Formula & Space group & Case & Theory & Remark & Result & lab value \\
\hline
VMoSiC3 & P3m1 & - & PET-MAD-S 1.6 (machine-learned potential) & - & volume 11.5 Å^3/atom & - \\
In₂Ga₂Sn₃ & P-1 & - & r2SCAN meta-GGA & - & E_f 0.11 eV/atom & - \\
C₁₄H₁₆Cu₂N₈S₄ & P-1 & 1 GPa & HSE06+D3(BJ) & - & volume 10.2 Å^3/atom & C14H16Cu2N8S4 (P-1) at ambient pressure: volume = 11.05 Å³/atom (100 K, diffraction) \\
Fe₅CoNi & R3m & - & MEAM (force field) & - & shear modulus (VRH average) 55.05 GPa; modulus of elasticity (Hill average) 150.1 GPa; C11 282.9 GPa; C12 141.7 GPa; C13 124.1 GPa; C33 302.2 GPa & - \\
In₃Ga₂P₄As & I-4m2 & 6 GPa & DFT (PBEsol) & - & volume 22.0 Å^3/atom & - \\
BaY₂O₂ & I4/mmm & - & SCAN & - & calculated energy band gap 0.00 eV & - \\
SrVAsO6 & P312 & - & LC-ωPBE & - & calculated energy band gap 8.54 eV & - \\
Sr₂CaGa₂P₄ & P1 & [100] axis strained by +1.5%, remaining dimensions unchanged & r2SCAN meta-GGA & - & ⟨dNN⟩ 2.584 Å; shortest Ga–neighbor distance in the first coordination shell 2.374 Å; largest Ga–ligand distance in the first coordination shell 2.458 Å & - \\
Zn₇Al₃ & C2/m & - & PET-OMat-S (machine-learned potential) & - & E_f 0.02 eV/atom & - \\
NbV2Ge6 & C222 & -1.5% biaxial strain in the (010) plane & SevenNet-0 (machine-learned potential) & - & strain energy Es 5.149 meV atom⁻¹; average in-plane stress (tensile positive) -3.615 GPa & - \\
La₂PdAgO₆ & R-3 & - & SevenNet-l3i5 (machine-learned potential) & without LO-TO splitting & highest-frequency Γ mode without LO–TO splitting 514 cm^-1 & - \\
SiTe & Cmc21 & +0.75% uniaxial strain along [001] & GLLB-SC & - & CBM effective mass 0.24 m0 & - \\
MgZn₇Te₈ & I-42m & - & r2SCAN meta-GGA & - & hole effective mass (harmonic mean over directions) 0.251 m0 & - \\
InAu₃O₆ & P-1 & - & mBJ & - & calculated direct band gap 2.060 eV & - \\
RhTeBr & P3m1 & - & DFT-LDA & - & shear modulus (VRH average) 17.41 GPa; modulus of elasticity (Hill average) 44.95 GPa; C11 103.9 GPa; C12 38.89 GPa; C13 23.25 GPa & - \\
Mg₃TaSe₄ & Cmmm & - & r2SCAN meta-GGA & - & volume 19.7 Å^3/atom & - \\
Cd₄Zn₄Se₇Te & Pmm2 & applied [001]–[100] shear of +3% & GW (G₀W₀@HSE06) & - & calculated energy band gap 1.76 eV & - \\
UPt₂In & I4/mmm & (001)-plane biaxial strain: +3% & PBEsol+SOC & - & net spin moment 0.00 μB/atom & - \\
Cs₂PbTe₂ & Ibam & (001)-plane biaxial strain: -1.2% & DFT (PBEsol) & doubtful & hole effective mass (harmonic mean over directions) 0.861 m0 & - \\
vacancy-ordered double perovskite Cs₂TeBr₆ & - & - & r²SCAN0 & - & calculated energy band gap 3.59 eV & optical gap = 2.68 eV (powder, UV-visible absorption) \\
Co₂Cu & I4/mcm & - & r2SCAN meta-GGA & - & net spin moment 1.25 μB/atom & - \\
YIn₃AlN₅ & R3m & - & r2SCAN meta-GGA & - & hole effective mass (harmonic mean over directions) 0.485 m0; shear modulus (VRH average) 32.01 GPa; modulus of elasticity (Hill average) 89.27 GPa; C11 215.4 GPa; C12 104.8 GPa & - \\
AgCu₇ & P-6m2 & 6 GPa & DFT (PBEsol) & - & average DOS within approximately ±0.2 eV of the Fermi level 0.315 states/eV per atom & - \\
Hf₄Fe₄Cu₂Rh₂AlIn₃ & Fmm2 & (001)-plane biaxial strain: +0.5% & DFT (PBEsol) & - & largest Al–ligand distance in the first coordination shell 2.638 Å; strain component in the direction normal to (001) -0.574 % & - \\